Within GGA-PBE, a (11-20) slab of TaNbC2 [P-6m2] (5.6 Å thick film) is found to have a mean distance to the nearest neighbour of 2.086 Å, a distance between the film's outermost nuclei of 4.146 Å and a shortest distance between two atoms of 2.041 Å. Within HSE06@PBE, a sheet of orthorhombic GeS [Pnma] (2 layers) is found to have a calculated band gap of 2.03 eV. In experiments on GeS (Pnma), the band gap is 1.6 eV (nanostructure, 60 layers, absorption edge). Within WC, a neutral La monovacancy in lanthana [P6/mmm] (cell size N_atoms = 30) (remark: doubtful: the moment doesn't fit the electron count, so bands are partly filled on this k-mesh) is found to have a net spin moment of the cell of 2.482 μB and a largest spin moment on one atom of 0.194 μB. Within DFT-LDA, Ba3ZrTi2O9 [Amm2] is found to have a calculated widest gap near the Fermi level of 2.478 eV and a calculated gap between filled and empty levels of 2.478 eV. Within GGA-PBEsol, Sn2Si3Ge11 [Pm] is found to have a formation energy of 0.06 eV per atom. Within GGA-PBEsol, a substitutional N impurity at the O site (site 3 of 3) in beta-gallium(III) oxide [C2/m] (x_N = 16.7%) is found to have a lattice constant a of 12.35 Å, a lattice constant b of 3.071 Å, a lattice constant c of 5.841 Å, a mean distance from the doped site to its 3 nearest neighbours of 1.925 Å and a change in volume per atom of 2.188 %. Within GGA-PBEsol, the (10-10) surface of HfCr2 [P63/mmc] (8.6 Å film) is found to have a density of states within about 0.2 eV of the Fermi level of 1.194 states/eV per atom. A substitutional Sb impurity at the Si site (site 2 of 2) in GeSi3O8 [P-4] (1-in-6 replacement) was studied in HSE06@PBE, where its calculated widest gap near the Fermi level equals 3.323 eV, its calculated gap between filled and empty levels equals 1.386 eV, its net spin moment of the cell equals 1 μB and its largest spin moment on one atom equals 0.194 μB. Within PBE0, the (100) surface of Bi2O2Se [I4/mmm] (7.7 Å film) is found to have an ionization potential of 5.61 eV. Experimentally, Bi2O2Se (I4/mmm) has an ionisation energy of 5.1 eV (n-type, valence band level). A (110) slab of HfCoIrSi2 [Cmme] (4.8 Å thick film) was studied in GGA-PBEsol, where its net magnetic moment equals 0.00 μB per atom. Within RPBE, a (010) slab of PdCuSn2 [Pnnm] (7.0 Å thick film) (remark: doubtful) is found to have a density of states within about 0.2 eV of the Fermi level of 0.435 states/eV per atom. TiPdGe [P-62m] was studied in GGA-PBEsol, where its volume equals 15.2 Å³ per atom. In experiments on it, the volume is 15.52 Å³/atom (293 K, diffraction). A nanosheet of germanium carbide [P-6m2] (2L) was studied in HSE06@PBE, where its calculated band gap equals 2.39 eV. A (11-20) slab of InBPSb [P3m1] (5.9 Å thick film) was studied in PBE+D3, where its ionization potential equals 4.75 eV. The (110) surface of rock-salt ZrN [Fm-3m] (8.1 Å film) was studied in DFT-LDA (remark: doubtful: it includes the strain energy of another functional's geometry), where its surface energy equals 3.14 J/m². A (010) slab of Cd3ZnSe2Te2 [Cm] (4.4 Å thick film) was studied in HSE06@PBE, where its calculated smallest direct gap equals 2.716 eV. MnCoNi6 [P4/mmm] was studied in GGA-PBE, where its formation energy equals -0.05 eV per atom. Within MACE-MPA-0 (machine-learned potential), calcite calcium carbonate is found to have a formation energy of -2.46 eV per atom. Experimentally, CaCO3 (R-3c) has a formation enthalpy of -1206.9 kJ/mol (298 K). Within r²SCAN, TiWAgCu2 [I4mm] is found to have a density of states within about 0.2 eV of the Fermi level of 0.834 states/eV per atom. Within GGA-PBEsol, Ta3Nb3W2 [Pmmm] is found to have a density of states within about 0.4 eV of the Fermi level of 1.067 states/eV per atom and an energy of mixing from Ta3W5 and Ta3Nb5 in the Pmmm structure of 12.21 meV/atom. Within DFT-LDA, a (110) slab of CoFe [Pm-3m] (11.7 Å thick film) is found to have a work function of 5.23 eV. Within SevenNet-l3i5 (machine-learned potential), rutile (titanium dioxide) is found to have a volume of 10.7 Å³ per atom. Measurements on it find a volume of 10.41 Å³/atom (diffraction). Within MACE-MPA-0 (machine-learned potential), a (0001) slab of MoRu3 [P63/mmc] (6.4 Å thick film) is found to have a surface energy of 2.54 J/m². A substitutional C impurity at the As site in omeiite (OsAs2) [Pnnm] (1-in-16 replacement) was studied in r²SCAN, where its lattice constant a equals 5.395 Å, its lattice constant b equals 6.165 Å, its lattice constant c equals 3.031 Å, its mean distance from the doped site to its 4 nearest neighbours equals 2.333 Å and its change in volume per atom equals -1.506 %. A (001) slab of Co2Cu3 [Immm] (12.2 Å thick film) was studied in GGA-PBEsol, where its surface energy equals 2.01 J/m². BST50 [I4mm] was studied in GGA-PBE, where its density equals 5.360 g/cm³, its mean distance to the nearest neighbour equals 2.081 Å, its lattice constant a equals 5.612 Å, its lattice constant c equals 8.197 Å, its mean distance from Ba to its 12 nearest neighbours equals 2.839 Å and its mean distance from Sr to its 12 nearest neighbours equals 2.842 Å. Within r²SCAN, a (11-20) slab of aluminum oxide [R-3] (7.2 Å thick film) is found to have a calculated band gap of 4.34 eV. In the lab, bulk Al2O3 (phase not stated) shows a band gap of 8.8 eV (direct). Within GGA-PBEsol, a (10-10) slab of AuCuSn2 [P-3m1] (14.7 Å thick film) is found to have a mean distance to the nearest neighbour of 2.641 Å, a distance between the film's outermost nuclei of 13.02 Å and a shortest distance between two atoms of 2.601 Å. Within GGA-PBEsol, B1 rubidium chloride is found to have a formation energy of -1.98 eV per atom. In experiments on it, the formation enthalpy is -430.5 kJ/mol (298 K, thermochemical table). A neutral Nb monovacancy (site 1 of 2) in ZrNb3C4 [R-3m] (32-atom supercell, elemental reference states) was studied in GGA-PBE (remark: doubtful: it includes the strain energy of another functional's geometry), where its formation energy equals 5.69 eV. MgBeO2 [Cm] was studied in GGA-PBE, where its bulk modulus equals 146 GPa. Within GGA-PBE, a (001) slab of Mg2MnB6 [C2/m] (18.6 Å thick film) is found to have a density of states within about 0.2 eV of the Fermi level of 0.278 states/eV per atom and a spin polarisation near the Fermi level of 1.86 %.